formula & space group & functional & shear modulus [GPa] & Young's modulus [GPa] & experiment \\
\hline
Y2NiAlGe5 & Amm2 & r²SCAN & 56 & 139 & - \\
La$_2$Si$_3$O$_9$ & P6$_3$/m & r²SCAN & 32 & 81 & - \\
MgPd$_2$ & Pnma & r²SCAN & 44 & 119 & - \\
Mg$_2$HgZnSe$_4$ & I-42m & r²SCAN+rVV10 & 18 & 49 & - \\
CrTaO4 & I41md & r²SCAN & 115 & 296 & CrTaO4 (alloy, P42/mnm): shear modulus = 107 GPa, Young's modulus = 268 GPa \\
β-Li$_2$SO$_4$ & - & r²SCAN+rVV10 & 18 & 46 & - \\
NbCoSn & F-43m & r²SCAN & 86 & 220 & - \\
Ca$_2$LaAgF$_8$ & I4/mmm & r²SCAN+rVV10 & 33 & 87 & - \\
La$_4$As$_3$S & Cmmm & LDA & 46 & 115 & - \\
Y$_4$Fe$_2$InGe$_4$ & C2/m & r²SCAN & 56 & 139 & - \\
K2ZnSnTe4 & I-42m & r²SCAN & 12 & 30 & - \\
NdYBr3 & C2/m & r²SCAN+rVV10 & 15 & 38 & - \\
Rb$_2$In$_2$As$_2$O & C2/m & r²SCAN+rVV10 & 20 & 50 & - \\
Mn$_3$Rh$_{13}$ & Amm2 & r²SCAN & 127 & 322 & - \\
TiMoN$_2$ & P6$_3$/mmc & r²SCAN & 199 & 497 & - \\
Sr$_2$Au$_2$Sn & P4/mbm & r²SCAN & 14 & 38 & - \\
Ge$_2$SiAs$_3$ & C2/m & r²SCAN+rVV10 & 24 & 58 & - \\
Mg$_4$NiIn & Immm & r²SCAN & 23 & 60 & - \\
AuBe$_2$ & Fd-3m & r²SCAN & 84 & 214 & - \\
BaGa$_2$GeS$_6$ & P1 & r²SCAN+rVV10 & 20 & 52 & - \\
Sc6N5 & C2/m & r²SCAN & 137 & 325 & - \\
Ni$_2$AlP & P2$_1$/c & PBEsol & 72 & 189 & - \\
Li2BaGeTe4 & I-42m & r²SCAN & 14 & 36 & - \\
PrAlO$_3$ & R-3c & r²SCAN & 125 & 311 & - \\